Computed values

Compound	Symmetry	Case	Method	Result	experiment
As2Cu3I2Ta	#35	-	WC	theoretical smallest direct gap 0.821 eV	-
Sr2HfGeO6	Fm-3m	on the lattice of Sr2HfSnO6	DFT (PBEsol)	mean electron mass 0.34 electron masses	-
Ge10MnV8Y3	#8	-	DFT (PBE)	largest spin moment on one atom 2.590 μB	-
InGaAs2	R-3m	-	DFT (PBE)	volume 21.6 Å³ per atom	-
Cd4ZnSe5	I-4m2	+1.6% uniaxial strain along [001]	Stillinger-Weber (force field)	volume 26.8 Å³ per atom	-
BaMg4Si3	P4/mmm	-	SevenNet-l3i5 (machine-learned potential)	elastic constant C44 22.69 GPa; Poisson's ratio (Hill average) 0.308; longitudinal speed of sound in a polycrystal 5.328 km/s; transverse speed of sound in a polycrystal 2.805 km/s; elastic Debye temperature 328.1 K	-
GeO4Sn3	#8	-	rev-vdW-DF2	volume 17.2 Å³ per atom	-
GeO4Si	#65	-	DFT (r2SCAN)	theoretical band gap 3.98 eV	-
GeO4Sn	#31	shear strain of +2.25% between the [001] and [100] directions	DFT (PBE)	theoretical band gap 0.67 eV	-
MoO6W	-	2D sheet, -3% in-plane biaxial strain	DFT (PBE)	mean distance to the nearest neighbour 1.787 Å; height between the outermost atoms 6.871 Å; shortest distance from W to its first shell of neighbours 1.692 Å; longest distance from W to its first shell of neighbours 1.907 Å	-
AsIn3NP	#156	(0001)-plane biaxial strain: +3%	DFT (PBE)	density of states within about 0.2 eV of the Fermi level 0.102 states/eV per atom; energy relative to the unstrained cell 14.12 meV/atom; mean in-plane stress, positive in tension 3.137 GPa	-
MoReS3Se	#156	-	PBE+D3(BJ)	energy of formation -0.62 eV per atom	-
GeO8Si3	#71	shear strain of +1.5% between the [010] and [001] directions	MACE-MPA-0+D3(BJ) (machine-learned potential)	energy relative to the unstrained cell 0.569 meV/atom; shear stress 1.460 GPa	-
S2Ta	#166	(0001)-plane biaxial strain: -0.5%	vdW-DF-C09	volume 18.4 Å³ per atom	unstrained S2Ta (Fmm2): volume = 35.06 Å³/atom (diffraction)
Co3NiSi8	#221	-	DFT (PBE)	volume 13.0 Å³ per atom	-
AgPd6AuSn4	P-3m1	-	DFT (PBE)	lowest optical phonon at the zone centre (negative if imaginary) 28.22 cm⁻¹	-
Nb5Pt3Si8	#6	-	rev-vdW-DF2	energy of formation -0.42 eV per atom	-
AgGaSSe	#24	-	DFT-LDA	hole mass (harmonic mean over directions) 0.197 m_e	-
Ni6TlAlN2	P4/mmm	+2.25% biaxial strain in the (001) plane, other dimensions held	MACE-MPA-0 (machine-learned potential)	energy relative to the unstrained cell 12.56 meV/atom; mean in-plane stress, positive in tension 7.354 GPa	-
CsKSe	F-43m	-	r2SCAN+D4	shear modulus (Hill average) 4.59 GPa; Young's modulus (Hill average) 12.51 GPa; elastic constant C11 24.90 GPa; elastic constant C12 10.50 GPa; elastic constant C44 3.37 GPa	-
cubic CaO3Ti	-	-	DFT (PBE)	volume 11.7 Å³ per atom	CaO3Ti (Pnma): volume = 11.18 Å³/atom (298 K, diffraction)
BiSbSeTe2	R3m	+3.6% biaxial strain in the (0001) plane	PET-OMat-S+D3(BJ) (machine-learned potential)	energy relative to the unstrained cell 16.56 meV/atom; mean in-plane stress, positive in tension 2.149 GPa	-
CdHg3Se4	P-43m	-1.5% biaxial strain in the (001) plane	DFT (r2SCAN)	volume 29.3 Å³ per atom	-
Heusler GeMnNi2	#225	-	DFT (PBE)	net moment 0.98 μB per atom	-